Computed values

UNiGa5 (space group P4/mmm) | PBEsol+SOC (remark: not the ground state; doubtful) | largest atomic spin magnetic moment: 0.527 μB
CrLiS2 (space group C2/m), pressurized to 6 GPa | PBEsol+U | largest atomic spin magnetic moment: 2.755 μB [expt.: CrLiS2 (P-3m1) at ambient pressure: ordered moment = 2.26 μB (powder, for Cr, neutron diffraction)]
MnTlCsCl4Br2 (space group I-4m2) | PBEsol+U | largest atomic spin magnetic moment: 3.569 μB
CuWBa2O6 (space group I4/mmm), (001) biaxial strain, ε = -1% | r2SCAN | largest atomic spin magnetic moment: 0.689 μB | total energy per atom referenced to zero strain: 2.468 meV per atom | mean in-plane stress (negative in compression): -2.845 GPa
cubic strontium nickel tungstate (space group Fm-3m) | MS2 | largest atomic spin magnetic moment: 1.694 μB [expt.: Sr2NiWO6 (tetragonal B-site ordered double perovskite, I4/m): ordered moment = 1.9 μB (for Ni, 1.5 K, neutron powder diffraction)]
CuCl2 (copper(II) chloride), nanosheet, uniaxial strain ε_yy = +2.4%, y in-plane and ⊥ shortest lattice vector | HSE03 | largest atomic spin magnetic moment: 0.617 μB
ZnIr2Fe (space group R-3m), moments aligned ↑↑↓↓ | HSE12s | largest atomic spin magnetic moment: 3.653 μB
RbMnCl3 (space group P4/mbm), spins up-up-down | PBEsol+U | largest atomic spin magnetic moment: 4.597 μB | energy relative to the solution from a ferromagnetic initial guess: -12.40 meV per Mn atom [expt.: RbMnCl3 (phase not stated): ordered moment = 3.9 μB (for Mn, 4.2 K, from (100)+(003)+(101) magnetic lines, neutron diffraction)]
AmO2 (americium dioxide) (space group P42/mnm) | AM05+U | largest atomic spin magnetic moment: 5.365 μB
NaAgRuCl6 (space group P312) | r2SCAN | largest atomic spin magnetic moment: 1.295 μB
TaCu2ScO6 (space group R3) | PBEsol+SOC (remark: doubtful) | largest atomic spin magnetic moment: 0.607 μB | maximum absolute m_orb over all atomic sites: 0.081 μB
MnTlNaH6 (space group F-43m) | TASK (remark: not the ground state) | largest atomic spin magnetic moment: 3.303 μB
NiMg4O5 (space group C2/m), magnetic ordering: UUD | HSE06 | largest atomic spin magnetic moment: 1.701 μB | energy measured from the state obtained with initially parallel spins: 2.954 meV per Ni atom
C30H15IN9 (space group P1), at 3 GPa | vdW-DF2 (remark: doubtful: the cell isn't fully relaxed) | largest atomic spin magnetic moment: 0.015 μB
FeMnCsCl6 (space group P312) | r2SCAN (remark: not the ground state) | largest atomic spin magnetic moment: 4.438 μB
Ru2TaZrBa4O12 (space group R-3m), (0001) biaxial strain, ε = -0.5% | PBEsol | largest atomic spin magnetic moment: 0.870 μB | total energy per atom referenced to zero strain: 0.489 meV per atom | mean in-plane stress (negative in compression): -1.117 GPa
Cu4O3 (space group I41/amd) | HSE06 | largest atomic spin magnetic moment: 0.694 μB [expt.: ordered moment = 0.46 μB (for Cu, on Cu²⁺, the only magnetic site, by neutron diffraction, on a natural single crystal)]
ZnCoO2 (space group Pmmm) | r2SCAN | largest atomic spin magnetic moment: 2.545 μB
double perovskite WMnCa2O6 | PBEsol+U | largest atomic spin magnetic moment: 4.452 μB [expt.: ordered moment = 4.91 μB (for Mn, 1.9 K, neutron powder diffraction)]
Fe2Ca3O5I2 (space group I4/mmm) | HSE06 | largest atomic spin magnetic moment: 4.218 μB
rhodochrosite (MnCO3) (space group R-3c), -1% uniaxial strain along [0001] | r2SCAN | largest atomic spin magnetic moment: 4.562 μB | total energy per atom referenced to zero strain: 0.124 meV per atom | uniaxial stress (+ tensile, − compressive): -1.008 GPa [expt.: unstrained MnCO3 (calcite, R-3c): ordered moment = 5 μB (for Mn)]
InTi2BaO6 (space group Cm) | PBEsol | largest atomic spin magnetic moment: 0.314 μB
Pt2CoSc3 (space group P4/mmm), pressurized to 4 GPa | PBEsol (remark: doubtful) | largest atomic spin magnetic moment: 0.499 μB
RuScSr2O6 (space group P-1), cell parameters taken from Sr2LaRuO6 | PBEsol | largest atomic spin magnetic moment: 1.897 μB | median photon energy hν for optical transitions: 4.228 eV [expt.: unstrained RuScSr2O6 (P21/c): ordered moment = 1.97 μB (for Ru, 3 K, neutron powder diffraction)]
SbFeO3 (space group R3c) | HSE06 (remark: not the ground state) | largest atomic spin magnetic moment: 4.222 μB
MoCdF6 (space group R-3), (0001) biaxial strain, ε = +1.6% | PBEsol0 | largest atomic spin magnetic moment: 1.289 μB
MgMn3Hg2Te6 (space group C2), on the lattice of MgCd3Hg2Te6 | r2SCAN | largest atomic spin magnetic moment: 4.464 μB
CsOsF6 (space group R-3m) | TPSS | largest atomic spin magnetic moment: 1.408 μB
TaTiRuO6 (space group P42nm), (001) biaxial strain, ε = -1% | HSE06 | largest atomic spin magnetic moment: 0.852 μB
NiAgI4 (space group C2), sheared by +4.5% between the [010] and [100] axes | WC | largest atomic spin magnetic moment: 1.139 μB
AlFe2Se2 (space group I4/mmm) | HSE06 | largest atomic spin magnetic moment: 3.049 μB
HfNiLa2O6 (space group R-3) | PBEsol (remark: not the ground state) | largest atomic spin magnetic moment: 1.564 μB